[r²SCAN] ScZr2AgCu2Al3 [Amm2]: calculated band gap = 0.00 eV
[WC] NaInSe₂ [I4̄2d]: calculated band gap = 1.39 eV
[HSE12] Ga₃Al₃Sb₄As₂ [P3m1]: calculated band gap = 1.18 eV
[revTPSS] ordered Cd₀.₂₅Hg₀.₂₅Zn₀.₅S [Cm], +1.5% axial strain in the [010] direction: calculated band gap = 1.12 eV
[PBEsol] Na₂ScO₆Br [R3̄], at the lattice parameters of Na₂ScO₆I: calculated band gap = 0.50 eV
[HSE06] Sc₂TiSnO₇ [Cm]: calculated band gap = 5.93 eV
[HSE06] RaMgPH [P3m1], at the lattice parameters of RaMgAsH: calculated band gap = 2.58 eV
[HISS] SrLaAuSTe₂ [Cmcm], under biaxial strain of -1.6% in the (001) plane: calculated band gap = 1.60 eV
[r²SCAN+D3(BJ)] Lu₃BiO₄Br₄ [I4mm]: calculated band gap = 3.67 eV
[r²SCAN+SOC] Zr3Sc3Ru2Pd4 [I4/mmm]: calculated band gap = 0.00 eV
[HSE06] Pd₄Sn [Cmmm]: calculated band gap = 0.00 eV
[HSE06] CoPtSi4 [P4/mmm], at 9 GPa: calculated band gap = 0.00 eV
[HSE06] GaGeO3 [P-31m], -3.6% uniaxial strain along [11-20]: calculated band gap = 4.12 eV
[LDA] NbMoCuAl₅ [Pmm2]: calculated band gap = 0.00 eV
[PBEsol] AgAl₃As₂Te₂ [P4̄m2], under biaxial strain of -0.8% in the (100) plane: calculated band gap = 0.71 eV
[HSE06] ordered BeZnS₁.₂₅Se₀.₇₅ [P3m1]: calculated band gap = 3.24 eV
[HSE06] ordered CuIn₀.₅Ga₀.₅Te₂ [I4̄2m]: calculated band gap = 0.82 eV [measured: CuIn0.5Ga0.5Te2 (alloy, I-42d): band gap = 1.27 eV (film, optical absorption)]
[DD-RSH-CAM] Cs₂TeN₂ [R3̄m]: calculated band gap = 3.09 eV
[DD-r²SCANH+SOC] BaAg2HfSe4 [I222]: calculated band gap = 1.61 eV
[PBEsol] Ba₂Sn₃O₈ [C2/m], under biaxial strain of +0.75% in the (001) plane: calculated band gap = 2.21 eV
[WC] CoGe₂ [Cmce], under biaxial strain of +0.75% in the (001) plane: calculated band gap = 0.00 eV [measured: unstrained CoGe2 (phase not stated): band gap = 0 eV (metallic, no gap)]
[LDA (VWN)] InNbO4 [I-4m2]: calculated band gap = 2.06 eV
[rev-vdW-DF2] LaAg2Zn [R-3m]: calculated band gap = 0.00 eV
[HSE06] scheelite-type ScVO₄, under biaxial strain of +1.5% in the (001) plane: calculated band gap = 4.07 eV [measured: unstrained ScVO4 (I41/amd): optical gap = 3.49 eV (77 K, lowest band of the luminescence excitation spectrum)]